Benchmark for Si5H8Cl4 (I-4)

Volume
- calculated, r2SCAN+rVV10: 16.75 Å³/atom
- calculated, r2SCAN+D4: 17.09 Å³/atom
- expt.: 17.44 Å³/atom (150 K, diffraction)